{"formula": "Fe3Al", "sg": "Pm-3n", "xc": "GGA-PBEsol", "net moment [μB per atom]": 1.55, "experiment": "Fe3Al (Fm-3m): saturation moment per atom = 1.3 μB"}
{"formula": "Pt₄NiCu₃", "sg": "#123", "xc": "HSE06", "net moment [μB per atom]": 0.20}
{"formula": "Co₄Pt₂Cu₃Ni₃", "sg": "#26", "case": "superlattice, 2/2 stacking", "xc": "GGA-PBEsol", "net moment [μB per atom]": 0.76}
{"formula": "Cs₂MnCdBr₆", "sg": "#187", "case": "superlattice, 2/2 stacking", "xc": "r²SCAN", "remark": "not the ground state", "net moment [μB per atom]": 0.50}
{"formula": "Ti₅Cr", "sg": "#189", "xc": "optB88-vdW", "net moment [μB per atom]": 0.36}
{"formula": "Ni3Li", "sg": "Pm-3m", "xc": "GGA-PBEsol", "net moment [μB per atom]": 0.31}
{"formula": "UCuP₂", "sg": "#129", "xc": "HSE06", "net moment [μB per atom]": 0.53, "experiment": "UCuP2 (I4/mmm): saturation moment per atom = 0.245 μB (single crystal, magnetisation)"}
{"formula": "TiCo", "sg": "Pm-3m", "xc": "GGA-PBEsol", "net moment [μB per atom]": 0.36}